Computed values

[GGA-PBE] wurtzite InSb: polycrystalline shear modulus in the Voigt-Reuss-Hill approximation = 18.82 GPa, isotropic Young's modulus in the Voigt–Reuss–Hill (VRH) scheme = 48.26 GPa, elastic stiffness constant C11 = 64.00 GPa, elastic stiffness constant C12 = 26.33 GPa, elastic stiffness constant C13 = 19.26 GPa, elastic stiffness constant C33 = 74.43 GPa [measured: InSb (zincblende, F-43m): shear modulus = 24.2 GPa (isotropic polycrystal average), Young's modulus = 61.9 GPa (isotropic polycrystal average)]
[WC] hexagonal AlSn2N (P6_3/mmc), in the unit cell of InSn2N (remark: doubtful: the k-mesh, or the interpolation on it, may be too coarse): density of states within about 0.2 eV of the Fermi energy = 0.377 states/eV per atom
[GGA-PBEsol] y-Y2Si2O7: volume = 12.7 Å³ per atom [measured: volume = 12.79 Å³/atom (diffraction)]
[HSE06@PBE] monoclinic K4P3I3 (Cm), in the unit cell of K4P3Br3: theoretical energy gap = 2.37 eV
[r²SCAN] TaNbRu2 (P4mm): formation energy = -0.32 eV per atom
[PET-OMat-S (machine-learned potential)] orthorhombic Fe4Pt3Pd (Cmmm), under biaxial strain of -0.5% in the (010) plane: strain energy E_s = 0.860 meV atom⁻¹, half-trace of the in-plane stress tensor (compression negative) = -1.981 GPa
[LDA (VWN)] ZrTi3Si3Ge (Pm), +2.4% biaxial strain in the (001) plane, other dimensions held: density of states within about 0.2 eV of the Fermi energy = 0.332 states/eV per atom
[r²SCAN] C40 VSi2 (P6_422): a-axis length = 4.532 Å, length of lattice vector c = 6.321 Å, mass density = 4.746 g cm⁻³, nearest-neighbor distance averaged over all atoms = 2.472 Å, shortest V–neighbor distance in the first coordination shell = 2.489 Å, distance from V to its farthest first-shell neighbor = 2.649 Å [measured: a = 4.6, c = 6.4 Å (hexagonal), density = 4.7 g/cm³ (hexagonal)]
[r2SCAN+rVV10] 4Hc-TaSe2 (P63mc) (remark: doubtful): density of states within about 0.4 eV of the Fermi energy = 0.627 states/eV per atom
[GGA-PBEsol] cubic AlSb (F-43m), uniaxial strain ε = -1.5% along [001]: frequency of the lowest Γ-point optical mode (negative values denote imaginary frequencies) = 311.4 cm^-1, average electronic part of the relative permittivity = 11.95 [measured: unstrained AlSb (zincblende, F-43m): electronic permittivity = 9.88 (300 K)]
[PBE+D4] sphalerite-type CdSe, under biaxial strain of -0.75% in the (111) plane: strain energy E_s = 0.753 meV atom⁻¹, half-trace of the in-plane stress tensor (compression negative) = -0.609 GPa
[GGA-PBEsol] hexagonal Fe3Si (P6_3/mmc): formation energy = -0.30 eV per atom [measured: Fe3Si (Fm-3m): formation enthalpy = -0.267 eV per atom (at 298 K, by metal solution calorimetry)]